Formula & Symmetry & System & Theory & Remark & Result & lab value \\
\hline
TiO$_{2}$(B) & C2/m & +1.2% uniaxial strain along [010] & PBE & - & computed band gap 2.67 eV & TiO2 (TiO2 (B), C2/m): band gap 3.0 eV (n-type) \\
GeSiCSn & R3m & - & MACE-MPA-0 (machine-learned potential) & doubtful: it includes the strain energy of another functional's geometry & formation energy per atom 0.24 eV atom⁻¹ & - \\
IrCo$_{2}$Pt & C2/m & +1% biaxial strain in the (001) plane & PET-OMat-S (machine-learned potential) & - & strain energy 2.906 meV atom⁻¹; average in-plane normal stress (+ tensile, − compressive) 3.452 GPa & - \\
orthorhombic GeSe & - & - & SCAN & doubtful: it includes the strain energy of another functional's geometry & E − E$_{rocksalt}$ -3.68 meV atom⁻¹ & - \\
ordered Ga$_{0.5}$Al$_{0.5}$N & R3m & - & PET-OMAD-S (machine-learned potential) & - & V/N 10.9 Å³ per atom & - \\
Suzuki phase Na$_{6}$MnCl$_{8}$ & - & +1.5% uniaxial strain along [110] & PBEsol & doubtful & harmonic mean of the directional hole effective masses 3.489 m_e & - \\
WC-type VC & - & - & PBE & - & V/N 9.3 Å³ per atom & VC (Fm-3m): volume 9.14 Å³/atom (diffraction) \\
2H-SnS$_{2}$ & P$\bar{3}$m1 & -1.2% biaxial strain in the (0001) plane & PBE+D3(BJ) & - & lowest zone-centre optic mode frequency (negative when imaginary) 204.4 cm^-1; relative permittivity ε$_{r}$ (electronic contribution, averaged over directions) 7.912 & unstrained SnS2 (P-3m1): electronic permittivity 7.6 (in the basal plane, infrared reflectivity) \\
Fe4AsP & P4mm & +1.2% biaxial strain in the (001) plane & SevenNet-0 (machine-learned potential) & - & V/N 12.2 Å³ per atom & - \\
W6PtCo & Pm-3 & on the lattice of W6PtAl & PBEsol & doubtful & largest single-site spin moment (m$_{max}$) 1.240 Bohr magnetons & - \\
cubic perovskite caesium cadmium fluoride & Pm$\bar{3}$m, #221 & (001) biaxial strain, ε = +2% & PBEsol & without LO-TO splitting & highest Γ-point phonon frequency 409 cm^-1 & - \\
Mo$_{3}$VS$_{8}$ & P$\bar{6}$m2 & - & PBE+D3(BJ) & - & V/N 17.1 Å³ per atom & - \\